BaMg₂S₃ [Immm]; DFT-HSE06; calculated widest gap near the Fermi level: 2.925 eV; calculated gap between filled and empty levels: 2.925 eV
beta-InSe, Ti_Se, on 1 of 16 sublattice sites; DFT-HSE06; calculated widest gap near the Fermi level: 0.601 eV; calculated gap between filled and empty levels: 0.601 eV [experimental value: undoped InSe (P63/mmc): band gap 1.28 eV]
SiS2 [P21/c], Bi substituting for S (site 2 of 2), 1 in 24; RS-DDH; calculated widest gap near the Fermi level: 2.164 eV; calculated gap between filled and empty levels: 2.164 eV; net spin moment of the cell: 1 μB; largest spin moment on one atom: 0.411 μB
CsPbIrH₆ [P3m1], neutral v_Pb, calculated in a cell of 72 atoms; TASK; calculated widest gap near the Fermi level: 2.044 eV; calculated gap between filled and empty levels: 0.153 eV
Ge₂PtS₂Te₂, neutral v_Ge in a sheet, calculated in a cell of 35 atoms; r2SCAN+D3(BJ)-ATM; calculated widest gap near the Fermi level: 0.374 eV; calculated gap between filled and empty levels: 0.374 eV
In6GaP3As4 [R3m], Te substituting for As (site 4 of 4), 1 in 16; DFT-r2SCAN; calculated widest gap near the Fermi level: 0.313 eV; calculated gap between filled and empty levels: 0.000 eV
Cd₂SnSe₄ [I4̄], vanadium-for-Sn substitution, on 1 of 5 sublattice sites; DFT-HSE06 (remark: doubtful); calculated widest gap near the Fermi level: 1.671 eV
layered LiRhO₂, Cd_Li, on 1 of 13 sublattice sites; DFT-HSE06 (remark: doubtful: a hybrid seldom loses a moment, so this one has probably kept a false state from its start); calculated widest gap near the Fermi level: 2.888 eV; calculated gap between filled and empty levels: 0.000 eV; net spin moment of the cell: 0.000 μB; largest spin moment on one atom: 0.000 μB
KAgOsCl6 [P312]; HSEsol (remark: doubtful); calculated widest gap near the Fermi level: 1.641 eV
congolite (Fe₃B₇O₁₃Cl); B1WC (remark: doubtful); calculated widest gap near the Fermi level: 3.110 eV
Ti₂PtPdGe₂ [Pm], neutral Pd_Pt (site 3 of 4), calculated in a cell of 48 atoms; HSEsol; calculated widest gap near the Fermi level: 1.155 eV; calculated gap between filled and empty levels: 1.155 eV
NaSr₂LaS₄ [P2/m], neutral Na_La, calculated in a cell of 32 atoms; MN15 (remark: doubtful: the run may have ended in a false, metastable or unconverged electronic or spin state); calculated widest gap near the Fermi level: 2.467 eV; net spin moment of the cell: 0.500 μB; largest spin moment on one atom: 0.205 μB
Cs2Hg3Se4 [C2/m], neutral Cs vacancy, 36-atom cell; DFT-PBEsol; calculated widest gap near the Fermi level: 0.909 eV; calculated gap between filled and empty levels: 0.000 eV [experimental value: undoped Cs2Hg3Se4 (Ibam): band gap 2.6 eV]
CdHg3Te4 [P-4m2], neutral Hg vacancy (site 2 of 2), 32-atom cell; DFT-HSE06 (remark: doubtful: the run may have ended in a false, metastable or unconverged electronic or spin state); calculated widest gap near the Fermi level: 0.520 eV; calculated gap between filled and empty levels: 0.000 eV
InS [Pnnm]; DFT-HSE06; calculated widest gap near the Fermi level: 2.207 eV; calculated gap between filled and empty levels: 2.207 eV [experimental value: band gap 1.9 eV (orthorhombic)]
GeS₂ [I4̄2d], Ir_Ge, on 1 of 10 sublattice sites; DFT-HSE06 (remark: doubtful); calculated widest gap near the Fermi level: 0.671 eV [experimental value: undoped GeS2 (phase not stated): band gap 3.4 eV]
In₃GaTe₂Se₂ [P3m1], Bi_Se (site 4 of 4), on 1 of 12 sublattice sites; revPBE0 (remark: doubtful: the k-mesh, or the interpolation on it, may be too coarse); calculated widest gap near the Fermi level: 0.289 eV; calculated gap between filled and empty levels: 0.289 eV; net spin moment of the cell: 1 μB; largest spin moment on one atom: 0.211 μB
CdZnSeTe [I2₁2₁2₁], neutral v_Se (site 1 of 2), calculated in a cell of 32 atoms; DFT-HSE06; calculated widest gap near the Fermi level: 1.578 eV; calculated gap between filled and empty levels: 1.578 eV
kesterite Cu₂ZnSnSe₄, In_Cu (site 1 of 2), on 1 of 8 sublattice sites; DFT-HSE06; calculated widest gap near the Fermi level: 0.339 eV; calculated gap between filled and empty levels: 0.000 eV [experimental value: undoped Cu2ZnSnSe4 (tetragonal, I-4): band gap 1.0 eV]
NiV₂O₆ [C2/c], neutral Oᵢ, calculated in a cell of 36 atoms; DFT-PBEsol; calculated widest gap near the Fermi level: 0.841 eV; calculated gap between filled and empty levels: 0.841 eV
KS [P6̄2m], Se_S (site 1 of 2), on 1 of 18 sublattice sites; DFT-PBEsol; calculated widest gap near the Fermi level: 1.325 eV; calculated gap between filled and empty levels: 1.325 eV
K₂MgSnTe₄ [I4̄2m]; DFT-HSE06; calculated widest gap near the Fermi level: 1.811 eV; calculated gap between filled and empty levels: 1.811 eV
MgCd₃Hg₄Te₈ [Pmm2]; revPBE0; calculated widest gap near the Fermi level: 1.276 eV; calculated gap between filled and empty levels: 1.276 eV
MgBe₂Te₃ [Cc]; DD-RSH-CAM; calculated widest gap near the Fermi level: 3.065 eV; calculated gap between filled and empty levels: 3.065 eV